Calculated properties

Task: estimate the HSE12s result for the (10-10) surface of Sr2Mg6Zn3 [P-62m, hexagonal] (22.1 Å thin film).
Answer: theoretical band gap 0.00 eV

Q: What does SevenNet-l3i5 (machine-learned potential) give for neutral Cr_Pt (12-fold site) in CrPt5P [P4/mmm, tetragonal] (28-atom supercell, referenced to the pure elements)?
A: The formation energy is 0.31 eV.

Task: estimate the HSE06 result for TaNbCo [Fmmm].
Answer: density of states within about 0.2 eV of the Fermi level 0.612 states/eV per atom

Q: What does r2SCAN give for P_Se (next to 2 Sc and 4 Y) in YScSe2 [P4/mmm, tetragonal] (on 1 of 16 sublattice sites)?
A: The substitution energy is -0.38 eV.

Task: estimate the PBEsol result for F substituting for C in Ti2AlC MAX phase [P63/mmc] (1 in 8).
Answer: density of states within about 0.4 eV of the Fermi level 0.448 states/eV per atom

Q: What does PBEsol give for the (100) surface of Cs2SnCl2I2 [I4/mmm, tetragonal] (11.1 Å thin film)?
A: The ionization energy is 4.97 eV.

Q: What does r2SCAN give for a vanadium dopant on a tellurium site in NaMgLaTeO6 [P2_1/m, monoclinic] (on 1 of 4 sublattice sites)?
A: The net spin moment of the cell is 1 μB, the largest spin moment on one atom is 0.481 μB and the median energy of the optical transitions is 7.226 eV.

Q: What does r²SCAN+rVV10 give for Ru_Fe in CsCl-type FeAl (on 1 of 16 sublattice sites) (remark: doubtful)?
A: The density of states within about 0.4 eV of the Fermi level is 0.728 states/eV per atom, the spin polarisation near the Fermi level is -59.15 %, the net spin moment of the cell is 23.03 μB and the largest spin moment on one atom is 2.886 μB.

Q: What does PBEsol give for MgZn3C4N8 [R-3m, rhombohedral]?
A: The elastic constant C33 is 404.0 GPa, the elastic constant C44 is 8.31 GPa, the highest zone-centre vibration of the computed cell is 2069 cm⁻¹, the energy of mixing from MgCN2 and ZnCN2 in the R-3m structure is 1.126 meV/atom and the Poisson's ratio (Hill average) is 0.380.

Task: estimate the PBEsol result for neutral Pd_Zr (12-fold site) in Zr6PdTe2 [P31m, trigonal] (27-atom supercell, referenced to the pure elements).
Answer: formation energy 0.21 eV

Task: estimate the HISS+SOC result for the (101) surface of HfO2 [P4_2/nmc, tetragonal] (14.6 Å thin film).
Answer: ionization energy 8.39 eV

Task: estimate the MACE-MPA-0 (machine-learned potential) result for neutral v_Zn in CdZnSn2As4 [I-4, tetragonal] (40-atom supercell, referenced to the pure elements).
Answer: formation energy 1.20 eV

Q: What does rVV10 give for a sheet of ZrReSe4 [C2/m] (1 layer)?
A: The work function is 5.42 eV.

Q: What does r2SCAN give for neutral v_Al (next to 4 Sb) in Al5Sb3Te3 [Pmm2, orthorhombic] (periodic cell with 44 atoms)?
A: The theoretical widest gap near the Fermi level is 1.203 eV and the theoretical gap between filled and empty levels is 0.000 eV.

Q: What does HSE03 give for MgBeSi2AsP3 [P1, triclinic]?
A: The energy of mixing from MgBeSi2As4 and MgBeSi2P4 in the I-4 structure is 3.389 meV/atom.

Task: estimate the r2SCAN result for the (010) surface of Sc2FeSi2 [C2/m, monoclinic] (7.9 Å thin film).
Answer: density of states within about 0.2 eV of the Fermi level 0.645 states/eV per atom, spin polarisation near the Fermi level -26.34 % and largest spin moment on one atom 2.544 μB

Q: What does HSE06 give for KAuSe [Cmcm]?
A: The lattice constant a is 6.577 Å, the lattice constant b is 8.129 Å, the lattice constant c is 7.087 Å, the density is 5.522 g/cm³, the mean distance to the nearest neighbour is 2.734 Å and the shortest distance between two atoms is 2.432 Å.
When it is measured, a = 6.494, b = 8.107, c = 6.672 Å (diffraction, on the paper's own axes).

Task: estimate the HSE06 result for AlB2-type CrB2.
Answer: net magnetic moment 0.71 μB/atom

Q: What does r²SCAN+SOC give for the (11-20) surface of Nb2CN [P3m1] (6.2 Å film) (remark: doubtful: it includes the strain energy of another functional's geometry)?
A: The surface energy is 2.65 J/m2.

Q: What does HSE06+D3(BJ) give for a sheet of V2Sn3S10 [C2/m] (1 layer) (remark: doubtful: the cells may be in different spin or electronic states, so their differences needn't come from the stated change)?
A: The ionization energy is 6.67 eV.

Q: What does PBEsol give for Ti6VMoC6N2 [Pm, monoclinic]?
A: The volume is 9.6 Å³/atom.

Task: estimate the LDA result for Ti6PtGe2 [P-62m, hexagonal].
Answer: density of states within about 0.2 eV of the Fermi level 0.982 states/eV per atom

Task: estimate the PBEsol+DMFT result for neutral v_Si in CoAl6Si2 [P31m, trigonal] (periodic cell with 27 atoms).
Answer: largest lasting moment of a d shell in the paramagnet 0.044 μB and largest instantaneous moment of a d shell 1.296 μB

Task: estimate the r2SCAN result for ZrIrSb [P-42m].
Answer: density of states within about 0.4 eV of the Fermi level 0.246 states/eV per atom, shear modulus (Hill average) 65.45 GPa, Young's modulus (Hill average) 171.3 GPa, elastic constant C11 246.9 GPa, elastic constant C12 101.6 GPa and elastic constant C13 100.8 GPa

Task: estimate the r2SCAN result for a slab cut parallel to the (100) plane of TiPdNiAu (approximately 8 Å thick, with Cu on the outermost Au sites).
Answer: spin polarisation near the Fermi level 18.84 % and largest spin moment on one atom 0.719 μB

Task: estimate the HSE06 result for the (010) surface of Mg2Cd2S3Se [Cm, monoclinic] (8.2 Å thin film).
Answer: ionization energy 6.72 eV

Q: What does PBEsol give for Cr4FeIr4 [Imm2, orthorhombic] (remark: doubtful: the cell and its end members may not have kept one structure)?
A: The energy of mixing from Fe5Ir4 and Cr5Ir4 in the I4/mmm structure is -18.26 meV/atom.

Task: estimate the HSE06 result for the (100) surface of Bi2S2Se [Immm, orthorhombic] (12.2 Å thin film) (remark: doubtful: the cells may differ in a second way, such as a distortion that only some of them made, so their differences needn't come from the stated change).
Answer: surface energy 0.18 J/m2

Task: estimate the PBEsol result for Fe2CoGe [F-43m, cubic].
Answer: volume 11.2 Å³/atom

Task: estimate the r2SCAN result for a slab cut parallel to the (100) plane of YbRu2Si2 (approximately 8 Å thick, with Co on the outermost Ru sites) (remark: doubtful).
Answer: work function 4.25 eV

Q: What does HSE06 give for neutral v_Hf (site 2 of 4) in a sheet of Hf4S7Se (periodic cell with 36 atoms) (remark: doubtful: the moment doesn't fit the electron count, so bands are partly filled on this k-mesh)?
A: The theoretical widest gap near the Fermi level is 1.390 eV, the theoretical gap between filled and empty levels is 0.000 eV, the net spin moment of the cell is 1 μB and the largest spin moment on one atom is 0.523 μB.

Task: estimate the r2SCAN result for CoSi [Pnma, orthorhombic].
Answer: density of states within about 0.2 eV of the Fermi level 0.250 states/eV per atom, spin polarisation near the Fermi level -0.13 % and largest spin moment on one atom 0.548 μB